Computed values

crystal; space group; case; method; result; observed
TiZrSiGe; Pm; at 3 gigapascals; LDA; "lattice parameter along the a axis 5.121 Å; unit-cell parameter b 3.685 Å; length of lattice vector c 6.701 Å; volumetric mass density 6.298 g/cc; average nearest-neighbor distance 2.536 Å; shortest Si nearest-neighbour distance 2.452 Å"; -
HfSnSe3Te; P3m1; -; PBE+D3(BJ); "lattice parameter along the a axis 3.816 Å; length of lattice vector c 12.42 Å; volumetric mass density 7.013 g/cc; average nearest-neighbor distance 2.731 Å"; -
clinocervantite (SbO2); -; -; PBEsol; "lattice parameter along the a axis 12.05 Å; unit-cell parameter b 4.874 Å; length of lattice vector c 5.396 Å; volumetric mass density 6.671 g/cc; average nearest-neighbor distance 2.008 Å; lattice parameter β (conventional cell) 104.9 °"; "a = 12.057, b = 4.835, c = 5.384 Å (single crystal, single-crystal X-ray diffraction, on the paper's own axes); SbO2 (cervantite, Pna21): density 6.5 g/cm³ (typical value for natural mineral)"
Pd5GaAs; P4/mmm; +1% uniaxial strain along [110]; PBEsol; "lattice parameter along the a axis 3.949 Å; length of lattice vector c 6.806 Å; volumetric mass density 10.59 g/cc; average nearest-neighbor distance 2.556 Å; shortest Ga nearest-neighbour distance 2.738 Å; maximum first-shell bond length around gallium 2.808 Å"; unstrained Pd5GaAs (tetragonal, P4/mmm): a = 3.949, c = 6.876 Å
HfZrGe2O8; C2/m; +1% uniaxial strain along [010]; PBE; "lattice parameter along the a axis 9.379 Å; unit-cell parameter b 6.225 Å; length of lattice vector c 4.690 Å; volumetric mass density 6.587 g/cc; average nearest-neighbor distance 1.962 Å; shortest Hf nearest-neighbour distance 2.060 Å"; -
Sr2Ti2O5Te; I422; at 2 GPa; PBEsol; "lattice parameter along the a axis 5.636 Å; length of lattice vector c 9.171 Å; volumetric mass density 5.456 g/cc; average nearest-neighbor distance 2.232 Å; average distance from the Ti site to its 5 nearest neighbors 2.017 Å"; -
Bi2YO4Cl; P4/mmm; -; PBE; "lattice parameter along the a axis 3.895 Å; length of lattice vector c 9.084 Å; volumetric mass density 7.304 g/cc; average nearest-neighbor distance 2.414 Å"; a = 3.849, c = 8.885 Å (diffraction)
ScBiAl2O6 (scandium bismuth aluminum oxide); R3; -; PBE; "lattice parameter along the a axis 5.273 Å; length of lattice vector c 13.37 Å; volumetric mass density 6.251 g/cc; average nearest-neighbor distance 1.972 Å; shortest O nearest-neighbour distance 1.886 Å; maximum first-shell bond length around oxygen 2.347 Å"; -
TiVCl6 (titanium vanadium chloride); P-31m; uniaxially strained by -1.6% along [0001]; PBE+D3(BJ); "lattice parameter along the a axis 6.153 Å; length of lattice vector c 5.659 Å; volumetric mass density 2.787 g/cc; average nearest-neighbor distance 2.374 Å; shortest Ti nearest-neighbour distance 2.373 Å; maximum first-shell bond length around titanium 2.373 Å"; -
Ga2ScPO7; Cm; -; LDA; "lattice parameter along the a axis 6.467 Å; unit-cell parameter b 7.644 Å; length of lattice vector c 5.364 Å; volumetric mass density 4.332 g/cc; average nearest-neighbor distance 1.710 Å; lattice parameter β (conventional cell) 108.9 °"; -
SnGe (tin germanide); P3m1; uniaxially strained by -2.4% along [0001]; PBEsol; "lattice parameter along the a axis 4.334 Å; length of lattice vector c 13.88 Å; volumetric mass density 5.630 g/cc; average nearest-neighbor distance 2.591 Å; shortest Ge nearest-neighbour distance 2.473 Å; maximum first-shell bond length around germanium 2.639 Å"; -
Nb5C2N3; R-3m; (0001) in-plane biaxial strain of +1.2%; PBEsol; "lattice parameter along the a axis 3.150 Å; length of lattice vector c 37.91 Å; volumetric mass density 8.115 g/cc; average nearest-neighbor distance 2.198 Å; shortest C nearest-neighbour distance 2.186 Å; maximum first-shell bond length around carbon 2.187 Å"; -
ilmenite-type SnMnO3; -; at 6 gigapascals; PBEsol; "lattice parameter along the a axis 5.317 Å; length of lattice vector c 14.13 Å; volumetric mass density 6.380 g/cc; average nearest-neighbor distance 2.041 Å; shortest Mn nearest-neighbour distance 2.073 Å; maximum first-shell bond length around manganese 2.276 Å"; SnMnO3 (R-3) at ambient pressure: a = 5.359, c = 14.505 Å (diffraction)
La3Mn3Al2C2 (lanthanum manganese aluminum carbide); P-4m2; at 8 gigapascals; PBEsol; "lattice parameter along the a axis 4.371 Å; length of lattice vector c 8.989 Å; volumetric mass density 6.377 g/cc; average nearest-neighbor distance 2.272 Å; shortest Mn nearest-neighbour distance 1.785 Å; maximum first-shell bond length around manganese 2.197 Å"; -
half-Heusler BiCoZr; -; -; PBE; "lattice parameter along the a axis 6.223 Å; volumetric mass density 9.896 g/cc; average nearest-neighbor distance 2.695 Å"; a = 6.174 Å (polycrystal, X-ray diffraction)
hexagonal BN; -; (0001) in-plane biaxial strain of -1.2%; rev-vdW-DF2; "lattice parameter along the a axis 2.480 Å; length of lattice vector c 6.535 Å; volumetric mass density 2.368 g/cc; average nearest-neighbor distance 1.432 Å; shortest B nearest-neighbour distance 1.432 Å; maximum first-shell bond length around boron 1.432 Å"; unstrained BN (hexagonal, P63/mmc): a = 2.5, c = 6.66 Å (298 K), density 2.29 g/cm³ (specific gravity, displacement)